Computed values

AuGe2 (C2/c) by HSE03 → calculated band gap 0.00 eV
Zn3MoO6 (R3), +2% biaxial strain in the (0001) plane by PET-MAD-S 1.6 (machine-learned potential) → energy relative to the unstrained cell 5.092 meV/atom, mean in-plane stress, positive in tension 1.508 GPa
La2Ag (I4/mmm) by PBEsol → resistivity times mean free path, ρλ (along c) 11.22 10⁻¹⁶ Ω m²
BaSrTe2 (P4/mmm) by r²SCAN → volume 41.1 Å³ per atom
Ta3WSi2 (Fmm2) by HSE12s → calculated band gap 0.00 eV
ZrRh2Ni (P4/mmm) by LDA+SOC → density of states within about 0.2 eV of the Fermi level 1.112 states/eV per atom
Li3Nb3FeOs2Sn3 (Imm2) by r²SCAN → formation energy -0.28 eV per atom
Sr2SeH2 (I4/mmm) by PBEsol (remark: without LO-TO splitting) → highest zone-center phonon frequency 929 cm⁻¹
Li6SbAs (P4/mmm) by HSE06 (remark: doubtful: it includes the strain energy of another functional's geometry) → energy of mixing from Li3Sb and Li3As in the Fm-3m structure 13.65 meV/atom
AlMo5 (Cmmm) by SevenNet-l3i5 (machine-learned potential) → volume 15.7 Å³ per atom
Ta3NbAs4 (C2) by PET-OMAD-S (machine-learned potential) → lowest optical phonon at the zone centre (negative if imaginary) 89.87 cm⁻¹
InAl4N3As2 (I-4m2) by HSE06 → calculated band gap 0.00 eV
Ga4AlSb2As3 (R3m) by PET-OMat-S (machine-learned potential) → formation energy -0.23 eV per atom
FrNS3 (R3m) by PBEsol → density of states within about 0.2 eV of the Fermi level 0.244 states/eV per atom
Rh4Pt (I4/m) by AM05 → density of states within about 0.2 eV of the Fermi level 1.454 states/eV per atom
RhCuAg4 (Pmmm) by PBEsol → formation energy 0.17 eV per atom
PdTl2F6 (Fm-3m), -0.75% uniaxial deformation along [110] by PET-MAD-S 1.6 (machine-learned potential) → energy relative to the unstrained cell 0.089 meV/atom, uniaxial stress, positive in tension -0.205 GPa
CsKAg2ZrS4 (P2), (010)-plane biaxial strain: +1.2% by DD-RSH-CAM → calculated band gap 3.78 eV
Sr2Y2O5 (C2/m), fixed Sr2Sc2O5 cell by MACE-MPA-0 (machine-learned potential) (remark: without LO-TO splitting) → highest zone-center phonon frequency 680 cm⁻¹
ScNi (Pm-3m) by PBEsol → formation energy -0.51 eV per atom [lab value: formation enthalpy = -0.463 eV per atom (give or take 0.024, by direct synthesis calorimetry)]
TaVTi4Ga2 (I4/mmm), (001) biaxial strain, ε∥ = +2%, ε⊥ = 0 by PBEsol → lowest optical phonon at the zone centre (negative if imaginary) 70.28 cm⁻¹
Rb2Sn2PSb (P3m1) by MACE-MPA-0 (machine-learned potential) → elastic constant C44 14.39 GPa, Poisson's ratio (Hill average) 0.268, longitudinal speed of sound in a polycrystal 3.195 km/s, transverse speed of sound in a polycrystal 1.799 km/s, elastic Debye temperature 182.6 K
barium (Cmcm) by r²SCAN → lowest optical phonon at the zone centre (negative if imaginary) 22.36 cm⁻¹
Cu7Al (Fm-3m), fixed Rh7Al cell by PBEsol (remark: without LO-TO splitting) → highest zone-center phonon frequency 233 cm⁻¹
Zr4SiSn (I422) by PBEsol → density of states within about 0.2 eV of the Fermi level 0.522 states/eV per atom, shear modulus (Hill average) 81.33 GPa, Young's modulus (Hill average) 199.9 GPa, elastic constant C11 205.2 GPa, elastic constant C12 78.00 GPa, elastic constant C13 74.92 GPa
Ba2PtO4 (Pbam) by revM11 → calculated smallest direct gap 7.869 eV
In2AlGaSSe3 (Cm) by HSE06+D3 → mean distance from Ga to its 4 nearest neighbours 2.486 Å, mean distance from Al to its 4 nearest neighbours 2.436 Å
Zn4TeS3 (Pm) by r²SCAN+rVV10 → hole mass (harmonic mean over directions) 0.355 m_e
CaLiAs (I4/mmm) by WC → density of states within about 0.2 eV of the Fermi level 0.182 states/eV per atom
Al4AsSb3 (P3m1), +1.5% uniaxial deformation along [0001] by PBEsol → calculated band gap 0.25 eV
w-boron nitride (P6_3mc) by r²SCAN+rVV10 → lowest optical phonon at the zone centre (negative if imaginary) 486.0 cm⁻¹, mean lattice thermal conductivity at 300 K 666.2 W/(m K), lattice thermal conductivity across the c axis at 300 K 681.9 W/(m K), lattice thermal conductivity along the c axis at 300 K 634.9 W/(m K), mean lattice thermal conductivity at 300 K with a single isotope of each element 1306 W/(m K) [lab value: BN (hexagonal, P63/mmc): thermal conductivity = 400 W/(m K) (in the basal plane), thermal conductivity = 3 W/(m K) (along c, approximate value); BN (zinc blende, F-43m): thermal conductivity = 740 W/(m K) (300 K, highest experimentally achieved)]
CuSc3As2Te2 (P-4m2) by PBEsol → hole mass (harmonic mean over directions) 0.811 m_e, shear modulus (Hill average) 6.46 GPa, Young's modulus (Hill average) 18.67 GPa, elastic constant C11 71.76 GPa, elastic constant C12 45.18 GPa